Calculated properties

tetragonal Pb4C3Ge in P-4m2, No. 115, neutral Pb vacancy (V_Pb) (next to 4 C), supercell size: 32 atoms, reference: pure elements by PBEsol => energy of formation 3.93 eV
Mg3ZnSi4N8 in P1 by PET-MAD-S 1.6 (machine-learned potential) => bulk modulus B 177 GPa
rhombohedral Hf2ZrCN in R3m, No. 160, B at the C position (B_C), 14.3% B doping by PBE => electronic density of states near the Fermi level (within about 0.4 eV) 0.521 states/eV per atom
orthorhombic hafnium palladium silicide (HfPdSi) in Pnma, No. 62, (001) slab, 11.4 Å slab by PBE => WF 3.86 eV
zinc-blende GaP by GFN1-xTB (tight binding) => volume per atom 22.5 Å^3/atom [lab value: volume = 20.24 Å³/atom (diffraction)]
monoclinic Sb2InGaSe4Te2 in Cm, No. 8 by PBE+D3(BJ) (remark: doubtful: the cell and its end members may not have kept one structure) => mixing energy relative to SbGaSe2Te and SbInSe2Te in the Cm structure -5.239 meV atom⁻¹
monoclinic scandium gallium nitride (ScGaN2) in C2/m, No. 12 by PET-OMAD-S (machine-learned potential) => volume per atom 10.3 Å^3/atom
GaTaO4 in I41/amd, (110) surface, 9.1 Å film by optB88-vdW (remark: doubtful: it includes the strain energy of another functional's geometry) => surface energy γ 1.06 J m-2
MgZn2S3 in P3m1, As substituting for S (site 5 of 6), 1 in 24 by PBEsol => lattice constant a 3.845 Å, lattice parameter c 19.14 Å, average distance from the dopant site to its 4 nearest neighbors 2.492 Å, change in average atomic volume 0.650 %
rhombohedral barium zirconium oxide (Ba2Zr7O16) in R-3, No. 148, Hf at the Zr position (Hf_Zr) (6-fold site), sublattice concentration 1/7 by RPBE => substitution energy E_sub -0.25 eV
YTaO4 in P21, (001) surface, 10.8 Å film by PBE => mean nearest-neighbor separation 2.029 Å, extent of the slab's atomic coordinates along the surface normal 9.703 Å, shortest interatomic contact 1.950 Å
CaPd2Si2 in I4/mmm, As substituting for Si, 1 in 10 by PBE => electronic density of states near the Fermi level (within about 0.4 eV) 0.498 states/eV per atom
Ge3N4, (0001) film, about 8 Å thick, with Sb for the outermost N by PBE+D3 => IP 4.92 eV
monoclinic lithium niobium oxide (LiNbO3) in C2/c, No. 15 by PBEsol => lattice constant a 5.581 Å, cell length b 8.728 Å, lattice parameter c 9.814 Å, calculated density 4.116 g/cm³, mean nearest-neighbor separation 1.942 Å, ∠(a, c) of the conventional cell 93.40 degrees [lab value: LiNbO3 (R3c): density = 4.7 g/cm³ (single crystal, Li-deficient)]
Ba3SrO2I4 in Cm by MACE-MPA-0 (machine-learned potential) => v_t (polycrystal) 1.347 km/s, Debye temperature Θ_D from the average sound velocity 135.9 K
orthorhombic tantalum molybdenum nitride (TaMo2N3) in Pmm2, No. 25, neutral Mo antisite on the Ta site (Mo_Ta), 24-atom supercell by rev-vdW-DF2 => electronic density of states near the Fermi level (within about 0.4 eV) 0.474 states/eV per atom